Simulation summary

| Formula | Space group | Case | experiment | Functional | Remark | Result |
|---|---|---|---|---|---|---|
| Ge1 O6 Si2 | C2 | -0.75% uniaxial strain along [001] | - | rigid-ion Morse (force field) | - | strain energy per atom 0.183 meV atom⁻¹; tension-positive uniaxial stress -0.547 GPa |
| Cu1 O1 Sc1 Se1 | Pmm2 | on the lattice of ScCuOTe | - | PBE | - | theoretical Eg 0.25 eV |
| Be1 Br1 Cl1 | Ima2 | -2% uniaxial strain along [001] | - | r2SCAN+D3(BJ) | - | average volume per atom 24.1 A^3/atom |
| ordered Sr1.5Ca1.5AuHg | Amm2 | -1% biaxial strain in the (001) plane | - | PBEsol | - | cell parameter a 4.263 Å; b 11.67 Å; unit cell dimension c 12.07 Å; ρ_calc 6.517 g/cm³; mean nearest-neighbor separation 3.145 Å; min. Sr–1NN distance 3.190 Å |
| half-Heusler titanium cobalt antimonide | - | at 4 GPa | TiCoSb (half-Heusler, F-43m) at ambient pressure: highest zone-centre phonon = 264 cm⁻¹ (300 K, Raman spectroscopy) | LDA+U+SOC | without LO-TO splitting | highest Γ-point phonon frequency 278 cm^-1 |
| As6 Bi5 Sb1 | Cm | on the lattice of Sn5SbAs6 | - | PBE | - | mean nearest-neighbor separation 2.760 Å; average distance from the Bi site to its 5 nearest neighbors 2.987 Å |
| SbFeO3 | R3c | - | - | PBEsol | - | E_form -1.30 eV/atom |
| Sc4GeTe7 | P-3m1 | - | - | r2SCAN | doubtful: it includes the strain energy of another functional's geometry | E_form -1.15 eV/atom |
| hcp elemental tantalum | P63/mmc | - | Ta (Im-3m): density = 16.6 g/cm³ (bulk) | PBEsol | - | ρ_calc 16.59 g/cm³; mean nearest-neighbor separation 2.868 Å; cell parameter a 2.868 Å; unit cell dimension c 5.087 Å; average distance from the Ta site to its 12 nearest neighbors 2.951 Å |
| fluorite thorium(IV) oxide | - | +5.4% shear strain between [001] and [110] | - | LAK | - | strain energy per atom 9.343 meV atom⁻¹; shearing stress (τ) 3.666 GPa |
| body-centered tetragonal zinc monoxide | - | +3% biaxial strain in the (001) plane | unstrained ZnO (hexagonal (C6v), P63mc): electron mass = 0.28 m_e (single crystal) | revPBE+D3(BJ) | - | electron band mass 0.17 m_e |
| N2 O1 Ti1 Zr1 | Cc | -1% biaxial strain in the (001) plane | - | LDA | - | electron band mass 1.23 m_e |
| B1 yttrium monoantimonide | - | - | a = 6.165 Å (diffraction), density = 5.97 g/cm³ (cubic) | r2SCAN | - | cell parameter a 6.212 Å; ρ_calc 5.837 g/cm³; mean nearest-neighbor separation 3.106 Å; shortest Y nearest-neighbor distance 3.106 Å |
| IrCoNiSi6 | I4mm | at 12 GPa | - | TPSS | - | average volume per atom 12.8 A^3/atom |
| CuAu-ordered Ga2AsSb | P-4m2 | - | - | PBEsol+D3(BJ)+SOC | - | bulk modulus 64 GPa |
| perovskite thallium manganese trifluoride | - | +2.25% uniaxial strain along [001], other dimensions held | - | r2SCAN | - | mean nearest-neighbor separation 2.299 Å; min. Tl–1NN distance 2.991 Å; maximum distance from Tl to its first-shell neighbors 3.024 Å |